Simulation summary

When Ag₂Ga₃ (space group P3̄m1, trigonal) is calculated with DFT-PBEsol (remark: doubtful), the ρ_calc is 7.719 g/cm^3.
When Nb₂VB₆ (space group R3̄m, rhombohedral) is calculated with RPBE, the computed electronic band gap is 0.00 eV.
When IrRhAl₂ (space group P4/mmm, tetragonal) is calculated with DFT-r2SCAN, the min. optical phonon freq. at Γ (imag. as negative) is 139.6 cm-1, the phonon contribution to the basal-plane electrical resistivity at 300 K is 5.615 micro-ohm cm, the c-axis resistivity due to electron-phonon scattering at 300 K is 5.174 micro-ohm cm, the total EPC strength λ is 0.231 and the electron mean free path λ (300 K) is 56.18 nm.
When Ru2GeSi (space group P4/mmm) is calculated with DFT-r2SCAN, the min. optical phonon freq. at Γ (imag. as negative) is 115.4 cm-1, the phonon contribution to the basal-plane electrical resistivity at 300 K is 4.605 micro-ohm cm, the c-axis resistivity due to electron-phonon scattering at 300 K is 6.067 micro-ohm cm, the total EPC strength λ is 0.170 and the electron mean free path λ (300 K) is 34.80 nm.
When ScInN₂ (space group P4/mmm, tetragonal) (biaxial ε_∥ = -1%, (001) plane) is calculated with DFT-r2SCAN, the atomic volume is 12.0 Å³/atom.
When SnSi₃ (space group Fmm2, orthorhombic) (biaxial ε_∥ = +1%, (001) plane) is calculated with GFN1-xTB (tight binding), the atomic volume is 25.7 Å³/atom.
When SrZnAsF (space group P4/nmm) is calculated with DFT-PBEsol, the average electron effective mass is 0.22 m₀.
When AlBN₂ (space group P4̄m2, tetragonal) is calculated with PET-MAD-S 1.6 (machine-learned potential), the atomic volume is 8.0 Å³/atom.
When InAlP₂ (space group P3m1, trigonal) (biaxial ε_∥ = +0.8%, (0001) plane) is calculated with DFT-PBEsol, the ε_zz (z normal to the (0001) plane) is -0.419 %.
When B11 ZrAg is calculated with DFT-PBEsol, the atomic volume is 19.4 Å³/atom. When it is measured, the volume is 19.85 Å³/atom (diffraction).
When CdPdF₆ (space group R3̄, rhombohedral) is calculated with DFT-PBEsol, the elastic constant C33 is 62.63 GPa, the elastic constant C44 is 30.75 GPa, the Voigt-Reuss-Hill Poisson ratio ν_VRH is 0.263, the longitudinal sound speed in the polycrystalline material is 3.179 km/s, the v_t (polycrystal) is 1.803 km/s and the elastic Debye temperature θ_D is 250.0 K.
When Ti₂AlN (space group P6₃/mmc, hexagonal) is calculated with DFT-PBEsol, the phonon contribution to the basal-plane electrical resistivity at 300 K is 16.47 micro-ohm cm, the c-axis resistivity due to electron-phonon scattering at 300 K is 22.40 micro-ohm cm, the total EPC strength λ is 0.266 and the electron mean free path λ (300 K) is 8.706 nm. When it is measured, the resistivity is 25 μΩ cm (300 K, residual resistivity ratio 8.6) and the resistivity is 39 μΩ cm (295 K).
When zinc-blende TiC (space group F-43m) is calculated with DFT-PBEsol, the computed electronic band gap is 0.35 eV.
We ran MACE-MPA-0 (machine-learned potential) on NbTiN₂ (space group P6̄m2, hexagonal) and found that its atomic volume is 10.2 Å³/atom.
When HfTaN₂ (space group P6̄m2, hexagonal) (in the unit cell of HfMoN₂) is calculated with DFT-r2SCAN, the in-plane ρλ product is 18.54 10⁻¹⁶ Ω m² and the (ρλ)_c is 8.884 10⁻¹⁶ Ω m².
When hcp cadmium (space group P6₃/mmc, hexagonal) is calculated with DFT-PBEsol, the intrinsic resistivity at 300 K is 10.1 micro-ohm cm. In the lab, it shows a resistivity of 6.8 μΩ cm (298 K).